First-principles data

Crystal & Space group & Functional & Average volume per atom [A^3/atom] & observed \\
\hline
Zr₃MoHf₂Ta₂C₄N₄ & C2/m & PET-MAD-S 1.6 (machine-learned potential) & 11.8 & - \\
NpCl3 & P63/m & MACE-MPA-0 (machine-learned potential) & 25.9 & volume 25.36 Å³/atom (diffraction) \\
Ga₂Sn₂Bi & P4/mbm & PET-OMAD-S (machine-learned potential) & 24.4 & - \\
Sn2GeSe3 & P3m1 & PET-OMAD-S (machine-learned potential) & 24.7 & - \\
MgSnO₂ & Ama2 & PBEsol & 16.7 & - \\
ZnInAsTe & R3m & r2SCAN+rVV10 & 28.2 & - \\
Rb₂CaSn₂Se₄ & C2/m & r²SCAN & 32.2 & - \\
Hf2Sn & Cmcm & PBEsol & 20.8 & - \\
Ag₂CdGeS₄ & I4̄2m & PBEsol & 22.3 & - \\
HfTi₃Rh₄Si₄ & Pm & PET-OMat-S (machine-learned potential) & 14.9 & - \\
BaSrCuSb & F4̄3m & r²SCAN & 32.7 & - \\
Pb₅Se₄Te & I4/mmm & HSE06 & 30.5 & - \\